## Ti₅VC₆ (No. 12)
r2SCAN results
volume: 9.9 Å³/atom

## Al₄AsN₃ (No. 215)
PBE results
formation energy: -0.79 eV/atom

## ordered In₀.₅Al₀.₅P (No. 115), +2.4% [001] uniaxial strain
PBEsol results
mean transverse strain: -0.809 %

## Pb₃HgO₄ (No. 123)
LDA results
volume: 16.1 Å³/atom

## tantalum monoarsenide (No. 109), (001)-plane biaxial strain: -0.75%
PBE results
energy relative to the unstrained cell: 1.883 meV/atom
mean in-plane stress, positive in tension: -2.257 GPa

## Co₃PtSi₄ (No. 146)
WC results
density of states within about 0.2 eV of the Fermi level: 0.440 states/eV per atom

## Cr₅Te₈ (No. 164)
PBEsol results
net magnetic moment: 1.10 μB/atom
observed: CrTe1.6 (alloy, C2/m): saturation moment per atom = 0.9231 μB (saturation magnetization)

## Ti2CN (P4/mmm)
PBE results
volume: 9.9 Å³/atom

## Sr4RhTaO8 (C2/m)
r2SCAN results
formation energy: -2.83 eV/atom

## Pb₂HfSnO₆ (No. 107)
r2SCAN results
volume: 13.9 Å³/atom

## divanadium hydride (No. 12)
PBEsol results
density of states within about 0.2 eV of the Fermi level: 0.732 states/eV per atom
mean Fermi velocity: 3.339 10⁵ m/s

## tritin tetranitride (No. 159)
PET-OMat-S (machine-learned potential) results
shear modulus (Hill average): 47.41 GPa
Young's modulus (Hill average): 125.2 GPa
elastic constant C11: 169.3 GPa
elastic constant C12: 75.83 GPa
elastic constant C13: 89.08 GPa
elastic constant C33: 208.8 GPa
observed: Sn3N4 (γ, spinel, Fd-3m): shear modulus = 64 GPa (nanoindentation)

## Hf₂Ti₂S₄TeSe₃, 2D sheet
rSCAN results
remark: doubtful
electron affinity: 5.49 eV

## NbRu₃O₈ (No. 65), (100)-plane biaxial strain: +2%
GFN1-xTB (tight binding) results
volume: 11.0 Å³/atom

## 2H-PbI2 (P-3m1), -3% biaxial strain in the (0001) plane
rev-vdW-DF2 results
volume: 41.0 Å³/atom
observed: unstrained PbI2 (P-3m1): volume = 41.79 Å³/atom (diffraction)

## δ-molybdenum mononitride (No. 186), (0001)-plane biaxial strain: +2%
PBE results
density of states within about 0.4 eV of the Fermi level: 0.386 states/eV per atom

## wurtzite ZnO (P63mc), on the lattice of MgO
HSE06@PBE results
calculated smallest direct gap: 2.620 eV
observed: unstrained ZnO (wurtzite, P63mc): band gap = 3.2 eV

## Cs2PbSnI6 (Pmc21), +0.75% biaxial strain in the (001) plane
PBE results
remark: doubtful: the k-points may have missed a band edge, or a crossing of bands
hole mass (harmonic mean over directions): 0.780 m_e

## lead monoselenide, 2D sheet, +4.8% in-plane biaxial strain
PBEsol results
remark: without LO-TO splitting
highest zone-center phonon frequency: 186 cm-1

## Ba₂ScTaO₆ (No. 123)
r2SCAN results
volume: 14.1 Å³/atom

## epsilon-titanium(II) hydride (No. 139), under biaxial strain of +1.6% in the (001) plane, other dimensions fixed
rSCAN results
density of states within about 0.2 eV of the Fermi level: 0.309 states/eV per atom
mean Fermi velocity: 2.962 10⁵ m/s

## L10 AuAg (No. 123), under biaxial strain of +1% in the (100) plane, other dimensions fixed
LDA (VWN) results
density of states within about 0.2 eV of the Fermi level: 0.252 states/eV per atom
mean Fermi velocity: 11.29 10⁵ m/s

## RuPtRh₂Al₈ (No. 12)
PBE results
density: 5.767 g/cm³
mean distance to the nearest neighbour: 2.537 Å
lattice constant a: 8.262 Å
lattice constant b: 6.057 Å
lattice constant c: 8.285 Å
β of the conventional cell: 94.39 °

## silver indium ditelluride (No. 160)
r2SCAN results
density of states within about 0.2 eV of the Fermi level: 0.151 states/eV per atom